SrMgZn2F8 (Cmmm) / PET-MAD-S 1.6+D3(BJ) (machine-learned potential) / atomic volume 12.9 Å^3/atom
grossite calcium dialuminate / DFT (PBEsol) / atomic volume 12.4 Å^3/atom; vs experiment: volume 12.40 Å³/atom (diffraction)
Ca5Cu (P4/mmm) / DFT (r2SCAN) / atomic volume 35.4 Å^3/atom
WInO4 (Cmmm), biaxial ε∥ = +3%, (001) plane / DFT (r2SCAN) / atomic volume 12.4 Å^3/atom
Mg3BN3 (magnesium boron nitride) (P63/m), at 6 GPa / DFT (PBEsol) / atomic volume 9.7 Å^3/atom; vs experiment: Mg3BN3 (P63/mmc) at ambient pressure: volume 12.46 Å³/atom (diffraction)
AlPS2Se2 (C2) / WC / atomic volume 23.7 Å^3/atom
BaSrPb2O6 (I-42m) / DFT (PBEsol) / atomic volume 15.2 Å^3/atom
α-Zr2N2S, under uniaxial strain of -0.8% in the [0001] direction / MACE-MPA-0+D3(BJ) (machine-learned potential) / atomic volume 14.4 Å^3/atom; vs experiment: unstrained Zr2N2S (P-3m1): volume 14.43 Å³/atom (diffraction)
Ti2PtPd (Cmmm) / DFT (PBEsol) / atomic volume 14.9 Å^3/atom
BaSr2S3 (P-3m1) / PET-OMAD-S (machine-learned potential) / atomic volume 28.3 Å^3/atom
PtAg (P63/mmc) / BLYP / atomic volume 17.7 Å^3/atom
PdNi2Ga (P4/mmm), biaxial ε∥ = +0.8%, (110) plane / PET-OMat-S (machine-learned potential) / atomic volume 12.8 Å^3/atom
HgBe4S5 (I-4m2), -1% uniaxial strain along [110] / DFT (r2SCAN) / atomic volume 16.3 Å^3/atom
ordered Ge0.75Si0.25O2 (Cmmm) / rigid-ion Morse (force field) / atomic volume 9.1 Å^3/atom
YLu2F3Br6 (C2/m) / r2SCAN+D3(BJ) / atomic volume 27.7 Å^3/atom
Sc2ZrZn6 (P6/mmm) / MACE-MPA-0 (machine-learned potential) / atomic volume 17.4 Å^3/atom
ordered SnSe0.5Te0.5 (Pmm2) / DFT (r2SCAN) / atomic volume 30.7 Å^3/atom
ordered Ga0.25Al0.75N (R3m) / PET-OMAD-S (machine-learned potential) / atomic volume 10.7 Å^3/atom
WPtNi (I4mm) / DFT (PBEsol) / atomic volume 13.6 Å^3/atom
CsKPdSi2 (P-6m2) / MACE-MPA-0 (machine-learned potential) / atomic volume 40.5 Å^3/atom
InNi2Ga (P4/mmm) / SevenNet-l3i5 (machine-learned potential) / atomic volume 14.0 Å^3/atom
TiGe (P213) / HSE12 / atomic volume 16.0 Å^3/atom
FrAgCu2Se2 (C2/m), biaxial ε∥ = +2%, (010) plane / DFT (r2SCAN) / atomic volume 33.0 Å^3/atom
orthorhombic tridymite (silica) (C2221), under uniaxial strain of -3% in the [001] direction / DFT-LDA / atomic volume 14.2 Å^3/atom; vs experiment: unstrained SiO2 (C2221): volume 15.08 Å³/atom (diffraction)